{"formula": "La2HgSb4", "sg": "P-4m2, no. 115", "xc": "r²SCAN+rVV10", "volume [Å³ per atom]": 29.9}
{"formula": "Ti15Sn8SiO48", "sg": "C2", "xc": "r²SCANh", "volume [Å³ per atom]": 10.6}
{"formula": "La7Pd3", "sg": "P6_3mc, no. 186", "xc": "r2SCAN", "volume [Å³ per atom]": 30.8}
{"formula": "V3Ni4As4", "sg": "Pm, no. 6", "xc": "r2SCAN", "volume [Å³ per atom]": 14.0}
{"formula": "Cd4ZnO5", "sg": "Cmc21", "xc": "HSE06", "volume [Å³ per atom]": 15.3}
{"formula": "scandium aluminate perovskite", "xc": "r2SCAN", "volume [Å³ per atom]": 9.3, "experiment": "volume 9.30 Å³/atom (293 K, diffraction)"}
{"formula": "Sc3ZrO", "sg": "Cm, no. 8", "xc": "r²SCAN+rVV10", "volume [Å³ per atom]": 19.0}
{"formula": "Cu9Au5", "sg": "C2/m, no. 12", "xc": "r2SCAN", "volume [Å³ per atom]": 13.7}
{"formula": "SrCaSn", "sg": "Pnma, no. 62", "xc": "optB86b-vdW", "volume [Å³ per atom]": 34.0, "experiment": "volume 35.12 Å³/atom (diffraction)"}
{"formula": "Sr7Al16GeSi16O64", "sg": "P1, no. 1", "xc": "PBEsol", "volume [Å³ per atom]": 13.6}
{"formula": "LuRh", "sg": "Pm-3m", "xc": "r2SCAN", "volume [Å³ per atom]": 18.5, "experiment": "volume 18.53 Å³/atom (diffraction)"}
{"formula": "Ni7Si", "sg": "Fm-3m", "xc": "r2SCAN", "volume [Å³ per atom]": 10.5}
{"formula": "Ta3VO8", "sg": "Cm, no. 8", "xc": "r2SCAN", "volume [Å³ per atom]": 13.1}
{"formula": "Na2Ni3O5", "sg": "P-1, no. 2", "xc": "r²SCAN+U+rVV10", "volume [Å³ per atom]": 9.7}
{"formula": "Mg9In", "sg": "P-6m2, no. 187", "xc": "r2SCAN", "volume [Å³ per atom]": 22.8}
{"formula": "K2AuBi", "sg": "Cmcm, no. 63", "xc": "r2SCAN", "volume [Å³ per atom]": 35.5}